Within BEEF-vdW, Ca1 Mn1 O1 S1 (space group #36) (remark: not the ground state) is found to have a largest spin moment on one atom of 4.318 μB.
Ba2UCoO6 (space group Fm-3m) was studied in PBEsol+U, where its largest spin moment on one atom equals 2.501 μB.
Within PBEsol+SOC, As2 Cu1 Mg2 O8 (space group #2) is found to have a largest spin moment on one atom of 0.607 μB and a largest orbital moment on one atom, in size of 0.097 μB.
Within PBEsol, a ferric vanadate-IV(0 0 1) slab (7.1 Å thick layer) (remark: not the ground state) is found to have a largest spin moment on one atom of 3.661 μB.
Within r²SCAN+rVV10, the point defect Vac$_{Ge}^{0}$ (site 4 of 14) in ordered Sn$_{0.0625}$Ge$_{0.875}$Si$_{0.0625}$ (space group #160) (supercell size: 48 atoms) is found to have a largest spin moment on one atom of 0.000 μB.
Within PBEsol, ilmenite-type sodium manganese trichloride is found to have a largest spin moment on one atom of 4.426 μB, a magnetocrystalline anisotropy (positive for an easy axis) of 0.004 meV/atom, a magnetocrystalline anisotropy per volume (positive for an easy axis) of 0.027 MJ/m³ and an orbital moment of the most magnetic element of 0.003 μB.
Within r2SCAN, Co2 Ta1 (space group #227) is found to have a largest spin moment on one atom of 1.397 μB.
The (101) surface of Rb2VCl4Br2 (space group I4/mmm) (11.5 Å film) was studied in HSE06, where its largest spin moment on one atom equals 1.006 μB.
Within PBEsol, the (110) surface of Cs2InCrI6 (space group Fm-3m) (12.5 Å film) (remark: not the ground state) is found to have a largest spin moment on one atom of 3.135 μB.
uranium nitride chloride (UNCl) (space group #129) was studied in PBEsol+U, where its largest spin moment on one atom equals 2.001 μB.
Within PBEsol+SOC, a Cu1 Mn1 Sr1 Te3(0 1 0) slab (space group #11) (4.1 Å thick layer) is found to have a largest spin moment on one atom of 3.876 μB and a largest orbital moment on one atom, in size of 0.052 μB.
barium manganite (BaMnO$_{3}$) (space group #160) was studied in AK13, where its largest spin moment on one atom equals 2.866 μB. Experimentally, BaMnO3 (P63/mmc) has an ordered moment of 1.31 μB (for Mn, 1.7 K, neutron powder diffraction).
an As1 Co1 O6 Sr1(11-20) slab (space group #149) (4.9 Å thick layer) was studied in r²SCAN+rVV10, where its largest spin moment on one atom equals 1.160 μB.
Within MS-PBEl, a Cl1 O4 P1 U1(0 0 1) slab (space group #63) (7.0 Å thick layer) is found to have a largest spin moment on one atom of 1.971 μB.
Al1 Fe1 La2 O6 (space group #87) was studied in HSE06 (remark: not the ground state), where its largest spin moment on one atom equals 4.146 μB.
Within PBEsol+U, Mg2NiO3 (space group P-3m1) is found to have a largest spin moment on one atom of 1.769 μB.
The point defect Vac$_{Mg}^{0}$ in ordered Mg$_{0.25}$Zn$_{0.75}$O (space group #139) (supercell size: 40 atoms) was studied in LDA, where its largest spin moment on one atom equals 0.000 μB.
Cl2 H4 O2 V1 (space group #12) was studied in r2SCAN (remark: not the ground state), where its largest spin moment on one atom equals 2.407 μB.
The (001) surface of AgNiO2 (space group C2/c) (5.0 Å film) was studied in HSE12, where its largest spin moment on one atom equals 1.033 μB.
Within r2SCAN, Sr2RuFeO6 (space group C2/m) is found to have a largest spin moment on one atom of 3.993 μB.
Within r²SCAN+rVV10, BaFeS2O8 (space group P-3) is found to have a largest spin moment on one atom of 3.592 μB.
Within GAM, the (001) surface of CoGeO3 (space group C2/c) (9.9 Å film) is found to have a largest spin moment on one atom of 2.616 μB.
Ge4 K2 Rb5 Sr1 Zn4 (space group #1) (dopants on nearby sites) was studied in r2SCAN, where its largest spin moment on one atom equals 0.000 μB.
A 2D slab of CdCl2-type cobalt(II) chloride (1L) was studied in r²SCAN+SOC, where its largest spin moment on one atom equals 2.626 μB and its largest orbital moment on one atom, in size equals 0.084 μB.